{"compound": "CoAgRu6", "space_group": "P2/m", "method": "DFT (PBEsol)", "V/N [Å³/atom]": 13}
{"compound": "MoNi7", "space_group": "P-6m2", "method": "SevenNet-l3i5 (machine-learned potential)", "V/N [Å³/atom]": 11}
{"compound": "D03 trimanganese silicide", "system": "-0.5% [111] uniaxial strain", "method": "MACE-MPA-0 (machine-learned potential)", "V/N [Å³/atom]": 11, "observed": "unstrained Mn3Si (Fm-3m): volume = 11.67 Å³/atom (diffraction)"}
{"compound": "Ni5O8", "space_group": "F-43m", "method": "r2SCAN meta-GGA", "remark": "doubtful", "V/N [Å³/atom]": 10}